We ran DFT-HSE06 on calcium-site niobium (NbCa) in brownmillerite C2A (on 1 of 8 sublattice sites) (remark: doubtful: two programs disagree under PBEsol) and found that its max. atomic spin moment m_s is 1.667 Bohr magnetons.
When the (010) surface of GaAlS2Se (Cm) (11.2 Å film) is calculated with WC, the VBM depth below vacuum is 5.83 eV.
We ran DFT-HSE06 on In4Ga2PAs5 (Pmm2) and found that its calculated max. energy gap near E_F is 0.709 eV and its calculated gap between the highest occupied and lowest unoccupied levels is 0.709 eV.
When rhombohedral IrLi2Br6 (R-3, no. 148) is calculated with rev-vdW-DF2, the mean atomic volume is 24.3 Å3/atom.
We ran DFT-r2SCAN on cubic RhNaF6 (Fm-3m, no. 225) and found that its DOS spin polarization near E_F is -99.94 % and its max. atomic spin moment m_s is 1.087 Bohr magnetons.
When silicon-site bismuth (BiSi) in orthorhombic Al3FeSi2 (Pbcn, no. 60) (on 1 of 8 sublattice sites) is calculated with DFT-PBEsol, the substitution energy is 1.75 eV.
When SrNi3 (R-3m) is calculated with SevenNet-l3i5 (machine-learned potential), the elastic tensor component C44 is 42.48 GPa, the max. Γ phonon freq. (computed cell) is 258.4 cm-1, the isotropic Poisson ratio (VRH) is 0.308, the longitudinal wave velocity of the polycrystalline aggregate is 4.524 km/s, the polycrystalline transverse sound velocity is 2.382 km/s and the Debye temperature from elastic wave velocities is 317.1 K.
We ran DFT-PBEsol on nickel-site aluminum (AlNi) (6-fold site) in hexagonal Ni5Sc (P6/mmm, no. 191) (6.67% Al substitution) (remark: doubtful) and found that its net μ_spin per cell is 1.067 Bohr magnetons.
We ran mBEEF on copper-site calcium (CaCu) in orthorhombic copper(II) metasilicate (Pmma, no. 51) (on 1 of 8 sublattice sites) (remark: not the ground state) and found that its calculated max. energy gap near E_F is 1.689 eV and its calculated gap between the highest occupied and lowest unoccupied levels is 1.510 eV. As measured, undoped CuSiO3 (dehydrated dioptase, R-3) has a band gap of 3.52 eV (powder, 300 K, UV-VIS reflectance).
When the (11-20) surface of In4P3As (P3m1) (4.2 Å film) is calculated with SOGGA (remark: doubtful: it includes the strain energy of another functional's geometry), the surface energy is 0.51 J/m2.
We ran PBEsol+DMFT on cubic GaFeMnV (F-43m, no. 216) and found that its largest persistent d-electron local moment in the paramagnet is 0.697 Bohr magnetons and its maximum instantaneous local moment of a d shell is 2.042 Bohr magnetons.
When the monoclinic AlInPAs(010) surface (Cm, no. 8) (8.2 Å thick film) is calculated with DFT-PBEsol, the VBM depth below vacuum is 5.34 eV.
We ran DFT-PBEsol on rubidium-site barium (BaRb) in tetragonal Ca2KRbSb2 (P4mm, no. 99) (on 1 of 4 sublattice sites) (remark: doubtful: the moment doesn't fit the electron count, so bands are partly filled on this k-mesh) and found that its net μ_spin per cell is 0.777 Bohr magnetons and its max. atomic spin moment m_s is 0.013 Bohr magnetons.
We ran DFT-r2SCAN on tetragonal ZrTi2HfO8 (I-4, no. 82) (remark: doubtful: the cell and its end members may not have kept one structure) and found that its ΔE_mix vs. I-42m Hf3ZrO8 and I-42m Ti3ZrO8 is -59.78 meV/atom.
When Fe substituting for Al in Hf2Ni4ZnAl (P-3m1) (1 in 4) is calculated with DFT-PBEsol, the length of lattice vector a is 4.028 angstrom, the c-axis length is 7.898 angstrom, the average nearest-neighbor distance at the 6-coordinate dopant site is 2.389 angstrom and the per-atom volume change ΔV/V_0 is -0.491 %.
When the (010) surface of Ga3Al2PAs4 (Cm) (8.0 Å film) is calculated with HISS+SOC, the VBM depth below vacuum is 5.93 eV.
We ran PBE0-1/3 on zinc-site bismuth (BiZn) in monoclinic ZnBa2O3 (C2/c, no. 15) (on 1 of 4 sublattice sites) (remark: doubtful) and found that its calculated max. energy gap near E_F is 2.479 eV.
When a two-dimensional (2D) nanosheet of hexagonal Ga2Fe2S5 (P63/mmc, no. 194) (2-layer slab) is calculated with DFT-r2SCAN (remark: not the ground state), the DOS spin polarization near E_F is -99.41 % and the max. atomic spin moment m_s is 3.550 Bohr magnetons.
We ran rMS-RPBEl on a (100) slab of orthorhombic barium chromate(VI) (Pnma, no. 62) (9.0 Å thick film) and found that its VBM depth below vacuum is 5.53 eV.
When triclinic GaLuB2O5N (P1, no. 1) (far configuration) is calculated with BEEF-vdW, the calculated gap between the highest occupied and lowest unoccupied levels is 1.238 eV.
We ran DFT-r2SCAN on a neutral Ni vacancy (site 2 of 3) in Mn2Ni5Ge (Pbam) (32-atom cell) and found that its electronic DOS in a window of about ±0.4 eV centered on the Fermi energy is 0.435 states/eV per atom, its DOS spin polarization near E_F is -11.00 %, its net μ_spin per cell is 40.57 Bohr magnetons and its max. atomic spin moment m_s is 3.846 Bohr magnetons.
When the tetragonal CoRh(110) surface (P4/mmm, no. 123) (9.2 Å thick film) is calculated with DFT (LDA) (remark: doubtful: it includes the strain energy of another functional's geometry), the surface energy is 2.96 J/m2.
We ran DFT (LDA) on Sn2Pt2S3Se5 (P3m1) and found that its electronic DOS in a window of about ±0.4 eV centered on the Fermi energy is 0.174 states/eV per atom.
We ran MS1 on lithium-site magnesium (MgLi) in monoclinic lithium indium pyrophosphate (P21, no. 4) (on 1 of 6 sublattice sites) (remark: doubtful: it includes the strain energy of another functional's geometry) and found that its substitution energy is 1.29 eV.
We ran DFT-r2SCAN on a neutral mercury antisite on the cadmium site (HgCd) (site 1 of 3) in orthorhombic Hg4Cd3MgTe8 (Pmm2, no. 25) (32 atoms/cell) and found that its average outward relaxation of the first-neighbor shell around the defect is 0.009 angstrom and its maximum displacement of a host atom from its unrelaxed position is 0.012 angstrom.
When the rhombohedral ordered In0.5Ga0.5As(11-20) surface (R-3m, no. 166) (5.8 Å thick film) is calculated with DFT-PBEsol, the surface energy is 0.64 J/m2.
When a neutral Ni vacancy in NiC2O4 (P21/c) (28-atom cell) is calculated with DFT (LDA) (remark: not the ground state), the calculated gap between the highest occupied and lowest unoccupied levels is 0.000 eV.
When tetragonal AgRuZrSc (P4mm, no. 99) is calculated with DFT (LDA) (remark: doubtful: it includes the strain energy of another functional's geometry), the E_form is -0.40 eV per atom.
When oxygen-site phosphorus (PO) (site 2 of 3) in trigonal SnHf2Pb3O9 (P3m1, no. 156) (on 1 of 18 sublattice sites) is calculated with BLYP (remark: doubtful), the net μ_spin per cell is 0.208 Bohr magnetons and the max. atomic spin moment m_s is 0.061 Bohr magnetons.
When tetragonal ZnLa8 (I4/mmm, no. 139) is calculated with DFT-HSE06 (remark: doubtful: it includes the strain energy of another functional's geometry), the E_form is 0.02 eV per atom.
We ran vdW-DF2 on rock-salt magnesium monoxide and found that its mean atomic volume is 9.8 Å3/atom. In experiments on it, the volume is 9.31 Å³/atom (296 K, diffraction).
When rhombohedral Cs4La4SeS3Te4 (R3m, no. 160) is calculated with DFT-PBEsol, the total (electronic + ionic) dielectric constant is 13.3.